Q: What does rigid-ion Morse (force field) give for rutile GeO2 [P42/mnm] (under 5 GPa)?
A: The minimum optical phonon frequency ω_min at the Γ point (imaginary modes negative) is 223.5 cm-1.

Q: What does GFN1-xTB (tight binding) give for SnSi3Ge4 [I-42m]?
A: The ΔE relative to the I212121 configuration is -6.852 meV atom⁻¹.

Q: What does PET-OMAD-S (machine-learned potential) give for SnZrCaBaO6 [F-43m]?
A: The V/N is 13.8 Å3/atom.

Task: estimate the GGA-PBE result for PtCoW2P2 [Pmn21] (-1.5% (001) biaxial strain).
Answer: V/N 13.3 Å3/atom

Task: estimate the r²SCAN result for GaS [Fm-3m] (remark: doubtful: it includes the strain energy of another functional's geometry).
Answer: total-energy difference E − E_R-3m 308.8 meV atom⁻¹

Task: estimate the GGA-PBEsol result for SnCuGa2 [Pmm2].
Answer: DOS within ~0.2 eV of EF 0.315 states/eV per atom

Q: What does GGA-PBEsol give for Mo4NbTaP6 [Cm] (-4.5% (100) biaxial strain)?
A: The V/N is 14.0 Å3/atom.

Q: What does GW (G0W0 from PBE) give for BaPbSn2O6 [P4/mmm] (+1% uniaxial strain along [001])?
A: The computed smallest direct gap is 3.062 eV.

In the lab, CdP2 (Pna21) shows a volume of 23.07 Å³/atom (diffraction).
Q: What does r²SCAN give for CdP2 [I4122]?
A: The V/N is 22.4 Å3/atom.

Task: estimate the r²SCAN result for Cd2SSe [R3m].
Answer: minimum optical phonon frequency ω_min at the Γ point (imaginary modes negative) 37.58 cm-1

Q: What does mBJ give for InAl3O6 [R3]?
A: The computed electronic band gap is 5.58 eV.

Task: estimate the GGA-PBEsol result for SnTiPb2O6 [P4/mmm] (remark: doubtful).
Answer: effective mass of electrons 0.71 mₑ

In the lab, RuAl (Pm-3m) shows a density of 7.87 g/cm³ (CsCl type (B2), theoretical density) and a = 2.992 Å (diffraction).
Task: estimate the GGA-PBEsol result for B2 RuAl [Pm-3m].
Answer: density 8.066 g/cc, avg. NN distance rNN 2.577 Å, a-axis length 2.976 Å and Ru-site bond length averaged over the 8 nearest neighbours 2.577 Å

Q: What does GGA-PBE give for InBiO3 [Pnma] (+1% (001) biaxial strain)?
A: The longest Bi bond length in the first coordination shell is 2.288 Å and the strain component in the direction normal to (001) is -0.927 %.

Q: What does MACE-MPA-0 (machine-learned potential) give for ScMg4Ca [F-43m] (remark: without LO-TO splitting)?
A: The maximum zone-center phonon frequency (no LO-TO splitting) is 304 cm-1.

Q: What does GGA-PBEsol give for TaAs [I41md]?
A: The C44 is 90.25 GPa.

Q: What does HSE06@PBE give for a nanosheet of BiSnSbTe4?
A: The computed electronic band gap is 0.93 eV.

Task: estimate the r²SCAN result for TiLaO2Se [P4/mmm] (same cell size and shape as LaTiO2S).
Answer: DOS within ~0.2 eV of EF 0.346 states/eV per atom

Q: What does GGA-PBE give for WTaN2 [P-6m2]?
A: The DOS within ~0.2 eV of EF is 0.422 states/eV per atom and the average electron speed at the Fermi level is 5.386 10⁵ m/s.

Task: estimate the GGA-PBE result for SnSi2Ge3 [I-4m2] (+1.5% biaxial strain in the (001) plane).
Answer: strain energy per atom 3.950 meV atom⁻¹ and mean in-plane stress (negative in compression) 1.682 GPa

Task: estimate the PET-MAD-S 1.6+D3(BJ) (machine-learned potential) result for zinc-blende GaSb [F-43m].
Answer: V/N 28.4 Å3/atom

Q: What does GGA-PBEsol give for LiPt6Mg [P4/mmm] (on the lattice of LiPt6Zn)?
A: The DOS within ~0.2 eV of EF is 0.711 states/eV per atom.

When Mn3MgLi2O8 (cation-ordered cubic spinel, P4332) is measured, the ordered moment is 3 μB (powder, for Mn, 1.8 K, SQUID magnetisation isotherm up to 7 T).
Q: What does r²SCAN give for Mn3MgLi2O8 [R-3m]?
A: The largest local magnetic moment (spin contribution) is 2.573 Bohr magnetons.

Task: estimate the GGA-PBE result for CrRh3Pb3Sn2 [Fmmm].
Answer: net spin moment 0.36 μ_B/atom

Q: What does GGA-PBE give for a nanosheet of BiSbSeTe2 (biaxial strain ε∥ = -1.5%) (remark: doubtful)?
A: The IP is 5.14 eV.

Task: estimate the PET-OMat-S (machine-learned potential) result for Ag2Na3Cl5 [C2/m] (uniaxially strained by +1.5% along [001]).
Answer: V/N 22.8 Å3/atom

Task: estimate the PET-OMat-S (machine-learned potential) result for L12 TiPt3 [Pm-3m] (remark: without LO-TO splitting).
Answer: maximum zone-center phonon frequency (no LO-TO splitting) 168 cm-1

Q: What does CHGNet 0.3.0 (machine-learned potential) give for GaP [R-3m] (-2.4% (10-10) biaxial strain)?
A: The strain energy per atom is 5.819 meV atom⁻¹ and the mean in-plane stress (negative in compression) is -1.743 GPa.

In experiments on CdO (Fm-3m), the volume is 12.95 Å³/atom (diffraction).
Q: What does GGA-PBE give for CdO [P42/mnm]?
A: The V/N is 18.0 Å3/atom.

As measured, unstrained BiSCl (Pnma) has a volume of 25.33 Å³/atom (diffraction).
Task: estimate the CHGNet 0.3.0+D3(BJ) (machine-learned potential) result for demicheleite-(Cl) (BiSCl) [Pnma] (uniaxially strained by -4.5% along [010]) (remark: doubtful: it relaxed to a cell whose proportions differ from the given one's by over 8%).
Answer: V/N 23.3 Å3/atom

Task: estimate the LDA result for GaIn3P4 [Amm2] ((001)-plane biaxial strain: +1.5%, cell clamped out of plane).
Answer: effective mass of electrons 0.04 mₑ

Q: What does GGA-PBEsol give for Ga3V [Pm-3n] (remark: not the ground state)?
A: The ΔEf is 0.04 eV per atom.